DFT results

TiGeCSi (P3m1), (11-20) surface, 7.3 Å film / DFT-PBEsol / electron affinity 4.12 eV
CsCl-type AlCo, neutral cobalt-on-aluminum antisite (CoAl), supercell of 32 atoms, under cobalt-rich conditions / PET-OMat-S (machine-learned potential) / defect formation energy 0.52 eV
MoNbW (010) surface (#42), film thickness 9.0 Å / DFT-r2SCAN / surface energy 2.92 J/m2
CHf₄N₃ (112̄0) surface (#166), film thickness 6.4 Å / DFT-PBEsol / surface energy 3.31 J/m2
Hf₃P₂SSe₂ (#38) / PET-OMat-S (machine-learned potential) / volume 20.5 Å³/atom
LiGaO2 (P41212), (001) surface, 9.6 Å film / PBEsol+D3(BJ) / ionization energy 6.39 eV
Ca₄HfO₁₂Sn₃ (#2) / SevenNet-l3i5+D3(BJ) (machine-learned potential) / shear modulus (Hill average) 80.95 GPa / Young's modulus (Hill average) 207.4 GPa / highest zone-centre vibration of the computed cell 746.1 cm⁻¹ / energy of mixing from CaSnO3 and CaHfO3 in the Pnma structure -5.361 meV/atom / Poisson's ratio (Hill average) 0.281 / longitudinal speed of sound in a polycrystal 6.748 km/s
CdSiO3 (R32), Zn substituting for Cd, 1 in 8 / PET-OMat-S (machine-learned potential) / substitution energy -1.16 eV
CsCl-type CsBr (Pm-3m) / DFT-PBEsol / lattice constant a 4.247 Å / density 4.614 g/cm³ / mean distance to the nearest neighbour 3.678 Å / mean distance from Br to its 8 nearest neighbours 3.678 Å; vs measured: a = 4.29 Å (CsCl type), density 4.44 g/cm³ (CsCl type, 293 K)
AsGaIn₃N₃ (112̄0) surface (#156), film thickness 8.9 Å / DFT-PBEsol (remark: doubtful) / work function 4.30 eV
AlNi, film, in (110) orientation,, approximately 14 Å thick, with Pt on the outermost Al sites / vdW-DF-C09 / work function 5.08 eV
BiSb₃Se₄Te₂ (#6) / PBE+D3(BJ) / mean spacing of the layers 9.597 Å
AgCo (#194) / EAM (force field) / lowest optical phonon at the zone centre (negative if imaginary) 61.13 cm⁻¹
CdMg₅ (#12) / DFT-PBE / lowest optical phonon at the zone centre (negative if imaginary) 59.32 cm⁻¹
2H-MoTe₂ / rev-vdW-DF2 / lattice constant a 3.534 Å / lattice constant c 14.06 Å; vs measured: a = 3.52, c = 13.91 Å (single crystal, 100 K, single-crystal X-ray diffraction)
ordered In₀.₅Al₀.₂₅Ga₀.₂₅Te (#156) / PBE+D3(BJ) / energy of formation -0.27 eV/atom
O₃W (#221), neutral oxygen vacancy (VO), 32-site supercell / DFT-PBEsol (remark: doubtful: the moment doesn't fit the electron count, so bands are partly filled on this k-mesh) / net spin moment of the cell 0.656 μB / largest spin moment on one atom 0.128 μB
YCoGa5 (P4/mmm) / DFT-PBEsol / density of states within about 0.4 eV of the Fermi level 0.347 states/eV per atom
NbMo2WSe8 (Pmm2) / r2SCAN+D3(BJ) / volume 20.8 Å³/atom
Co₂Pd (#164), -1% in-plane biaxial strain, (0001)-oriented (pseudocubic {111}) / DFT-PBEsol (remark: doubtful: the average over energy may be far from the value at the Fermi level itself, and can even change the other way) / density of states within about 0.4 eV of the Fermi level 0.977 states/eV per atom / spin polarisation near the Fermi level -56.70 %
ordered CuIn₀.₅Al₀.₅Se₂ (112̄0) surface (#164), film thickness 7.9 Å / DFT-PBE / surface energy 0.03 J/m2
N₂NbTi (#141), neutral niobium-on-titanium antisite (NbTi), 32-site supercell / DFT-r2SCAN / mean outward shift of the defect site's first shell of neighbours 0.054 Å / largest shift of a host atom 0.067 Å
ordered Sb₂Se₁.₅Te₁.₅ (#6), freestanding sheet, 1L nanosheet / DFT (LDA) (remark: doubtful) / ionization energy 5.13 eV
Sc3InN4 (C2/m), (010) surface, 6.4 Å film / DFT-PBE (remark: doubtful: it includes the strain energy of another functional's geometry) / surface energy 2.16 J/m2
OTeZr (#198) / DFT-PBE / shear modulus (Hill average) 37.38 GPa / Young's modulus (Hill average) 100.7 GPa / elastic constant C11 144.6 GPa / elastic constant C12 92.10 GPa / elastic constant C44 47.35 GPa / Poisson's ratio (Hill average) 0.347
2H β-GaSe, freestanding sheet, 1L nanosheet / PBE+D3(BJ) / ionization energy 5.86 eV; vs measured: GaSe (P-6m2): ionisation energy 5.4 eV (ultraviolet photoemission in ultrahigh vacuum)
CNTaW (#8) / r2SCAN+rVV10 / density of states within about 0.4 eV of the Fermi level 0.093 states/eV per atom
3R-MoSe₂, freestanding sheet, number of layers: 4 / PBE+D2 / computed band gap 0.95 eV; vs measured: MoSe2 (R3m): optical gap 1.54 eV (nanostructure, 1 layer, photoluminescence)
Pd (110) surface (#225), film thickness 4.1 Å / PET-MAD-S 1.6 (machine-learned potential) / surface energy 1.88 J/m2; vs measured: Pd (fcc, Fm-3m): mean surface energy 2.1 J/m²
Hf₂S₆V (#12), freestanding sheet, 1L nanosheet / MACE-MPA-0 (machine-learned potential) (remark: doubtful: it includes the strain energy of another functional's geometry) / energy of formation -1.30 eV/atom
CrB-type GeY (010) surface, film thickness 21.5 Å / PW91 / density of states within about 0.2 eV of the Fermi level 0.554 states/eV per atom
monoclinic Ga₂O₃ / DFT-PBEsol / volume 10.6 Å³/atom; vs measured: volume 10.44 Å³/atom (273 K, diffraction)